Calculated properties

With OFR2, we obtain for a (110) slab of ScRuNiZn [F-43m] (4.3 Å film) a density of states within about 0.2 eV of the Fermi energy of 1.017 states/eV per atom. Calculations on In substituting for Zn (In_Zn) in YRu2Zn2C [P4/mmm] (12.5% In) with HSE12s yield a density of states within about 0.4 eV of the Fermi energy of 0.317 states/eV per atom. Calculations on a (010) slab of GaAl3BAs5 [Imm2] (7.7 Å film) with hybrid DFT (HSE06) yield a theoretical energy gap of 1.16 eV. Calculations on Ba substituting for Cs (Ba_Cs) (site 2 of 2) in Cs3As2Cl9 [P-3m1] (1 in 6) with DFT (PBEsol) yield a substitutional energy of -0.62 eV. Calculations on Ag2NiAu [Cmmm] with DFT (r2SCAN) yield a Debye temperature from elastic constants of 231.6 K. Calculations on a neutral Na interstitial (Na_i) in KNaAu2Se2 [Amm2] (24-atom cell, from the pure elements) with mBEEF (remark: doubtful: it includes the strain energy of another functional's geometry) yield an E_form of 0.75 eV. Calculations on a (100) slab of In2AlAs3 [C2] (18.9 Å film) with SOGGA yield an E_vac − E_VBM of 4.96 eV. With hybrid DFT (HSE06), we obtain for In substituting for Pb (In_Pb) in Rb2CdPb [Cmcm] (1 in 8) (remark: doubtful) a theoretical largest eigenvalue gap in the neighborhood of the Fermi level of 0.397 eV and a theoretical HOMO-LUMO gap of 0.397 eV. With PET-OMat-S (machine-learned potential), we obtain for BaNd2CoO5 [Immm] a V/N of 15.3 Å3/atom. Measurements on BaNd2CoO5 (Immm) find a volume of 14.87 Å³/atom (diffraction). Calculations on a (11-20) slab of Zr3NbC2N2 [P-6m2] (4.8 Å film) with r2SCAN+D3(BJ) yield a work function Φ of 3.49 eV. Calculations on Ga substituting for Zn (Ga_Zn) in CdHg2ZnTe4 [P-42m] (1 in 4) with DFT (r2SCAN) (remark: doubtful) yield a substitutional energy of 0.72 eV. Calculations on a (100) slab of ScNbCo2Sb2 [Pmn21] (10.5 Å film) with DFT (PBEsol) yield an E_vac − E_VBM of 4.09 eV. Calculations on P substituting for N (P_N) (site 5 of 6) in Zn3Al2Zr3N8 [Cm] (1 in 16) with r2SCAN+rVV10 yield a substitutional energy of 0.85 eV. With PET-MAD-S 1.6 (machine-learned potential), we obtain for Hf3ZrSe6 [R-3] a ΔEf of -1.49 eV per atom. With r2SCAN+SOC, we obtain for a neutral vacant Y site (Va_Y) (site 1 of 3) in MgY3Ag4 [P4/mmm] (32-atom cell) a density of states within about 0.4 eV of the Fermi energy of 0.682 states/eV per atom. Calculations on a (11-20) slab of MoZnInF6 [P312] (5.5 Å film) with DFT (r2SCAN) yield a max. atomic spin moment ms of 1.834 μ_B.